Computed values

## tetragonal Mg6CrZnO8 in P4/mmm, No. 123
HSEsol results
largest single-site spin moment (m_max): 3.129 μ_B

## tetragonal GeSi2N4 in I-42d, No. 122, neutral silicon-site vacancy (V_Si), cell size N_atoms = 28
DFT-PBE results
remark: doubtful
largest single-site spin moment (m_max): 0.471 μ_B

## orthorhombic Cr2SiO4 in Fdd2, No. 43
DFT-PBE results
largest single-site spin moment (m_max): 3.174 μ_B

## tetragonal HfZrSi2O8 in I-4m2, No. 119, neutral hydrogen at an interstitial site (H_i), cell size N_atoms = 36
DFT-PBE results
remark: doubtful: differences from other cells or methods may come from unequal k-meshes, smearings or other settings
largest single-site spin moment (m_max): 0.247 μ_B

## Al2SeS, As substituting for Se in a sheet, 1 in 9
DFT-PBE results
largest single-site spin moment (m_max): 0.591 μ_B

## rhombohedral CuCrS2 in R3m, No. 160
PBE+U results
largest single-site spin moment (m_max): 3.157 μ_B
observed: ordered moment 2.37 μB (for Cr, by neutron diffraction)

## trigonal Al6P5As in P3m1, No. 156, neutral aluminum-site vacancy (V_Al) (site 5 of 6), cell size N_atoms = 36
DFT-PBE results
largest single-site spin moment (m_max): 0.162 μ_B

## orthorhombic K2NiF4 in Fmmm, No. 69
DFT (r2SCAN) results
largest single-site spin moment (m_max): 1.708 μ_B
observed: K2NiF4 (K2NiF4 type, I4/mmm): ordered moment 2 μB (for Ni)

## Cs2TiPCl in P-6m2, (11-20) surface, 6.4 Å film
DFT (r2SCAN) results
largest single-site spin moment (m_max): 0.783 μ_B

## rhombohedral LaFeO3
HSEsol results
largest single-site spin moment (m_max): 4.016 μ_B
observed: LaFeO3 (Pnma): ordered moment 4 μB (for Fe, 290 K, neutron powder diffraction)

## RbVF3 in Pm-3m
DFT (r2SCAN) results
largest single-site spin moment (m_max): 2.674 μ_B

## 2H delafossite CuInO2, neutral copper-site vacancy (V_Cu), cell size N_atoms = 32
DFT-PBEsol results
largest single-site spin moment (m_max): 0.129 μ_B

## MnCoF4, (100) film, about 10 Å thick ({110} on the underlying tetragonal axes), with Cl for the outermost F
PBE+U results
largest single-site spin moment (m_max): 4.590 μ_B

## ilmenite TiFeO3 in R-3
DFT (r2SCAN) results
largest single-site spin moment (m_max): 3.507 μ_B
observed: ordered moment 4 μB (ilmenite, for Fe)

## tetragonal NiAs2O4 in P4_2/mbc, No. 135
DFT-PBEsol results
largest single-site spin moment (m_max): 1.549 μ_B

## cubic TaMnRuAl in F-43m, No. 216, copper on the manganese site (Cu_Mn), with 12.5% copper
DFT (LDA) results
largest single-site spin moment (m_max): 0.296 μ_B

## monoclinic KCrO2 in C2/m, No. 12, neutral hydrogen at an interstitial site (H_i), cell size N_atoms = 32
DFT (r2SCAN) results
remark: doubtful
largest single-site spin moment (m_max): 2.623 μ_B

## NiTiO2Br2 in Pmm2
rev-vdW-DF2 results
largest single-site spin moment (m_max): 1.422 μ_B

## tetragonal Cs2MnH5F in I4mm, No. 107
hybrid DFT (HSE06) results
largest single-site spin moment (m_max): 3.182 μ_B

## stannite Cu2CdSnSe4 in I-42m, No. 121, neutral tin-site vacancy (V_Sn), cell size N_atoms = 32
DFT-PBE results
largest single-site spin moment (m_max): 0.000 μ_B

## tetragonal ordered Cs0.5Rb0.5Cl in P4/mmm, No. 123, sulfur on the chlorine site (S_Cl), 1/16 substitution
DFT-PBEsol results
remark: doubtful
largest single-site spin moment (m_max): 0.488 μ_B

## monoclinic Ge6Si in C2/m, No. 12, neutral germanium-site vacancy (V_Ge) (site 5 of 6), cell size N_atoms = 42
PBE0 results
largest single-site spin moment (m_max): 0.129 μ_B

## Fe2O3 in R-3c, (0001) surface, 6.6 Å film
DFT-PBEsol results
remark: doubtful
largest single-site spin moment (m_max): 2.962 μ_B

## cubic CdZnIn4O8 in F-43m, No. 216, nitrogen on the oxygen site (N_O) (next to 3 In and 1 Zn), with 12.5% nitrogen
DFT (r2SCAN) results
remark: doubtful
largest single-site spin moment (m_max): 0.506 μ_B

## CsTiI3 in Pm-3m
DFT-PBEsol results
largest single-site spin moment (m_max): 1.347 μ_B

## NaLiSbNbO6 in R3, Mo substituting for Sb, 1 in 4
DFT-PBE results
remark: doubtful
largest single-site spin moment (m_max): 0.357 μ_B

## SnGe3Si8 in P3m1, neutral Ge vacancy (site 2 of 3), 36-atom cell
PW91 results
largest single-site spin moment (m_max): 0.000 μ_B

## trigonal ordered In0.5Al0.5N in P3m1, No. 156, neutral indium-site vacancy (V_In), cell size N_atoms = 36
DFT-PBEsol results
remark: doubtful
largest single-site spin moment (m_max): 0.444 μ_B

## monoclinic CrF2 in P2_1/c, No. 14, -1.2% biaxial strain in the (100) plane
r²SCAN+rVV10 results
largest single-site spin moment (m_max): 3.086 μ_B
observed: unstrained CrF2 (distorted rutile, P21/c): ordered moment 4 μB (for Cr)

## monoclinic Ti2HfVO8 in Pm, No. 6
revTPSS results
largest single-site spin moment (m_max): 0.906 μ_B

## monoclinic HfVO4 in P2_1, No. 4
DFT (LDA) results
largest single-site spin moment (m_max): 0.947 μ_B

## monoclinic TiCrS4 in P2/m, No. 10, two-dimensional (2D) nanosheet, 1 ML
HSEsol results
largest single-site spin moment (m_max): 2.768 μ_B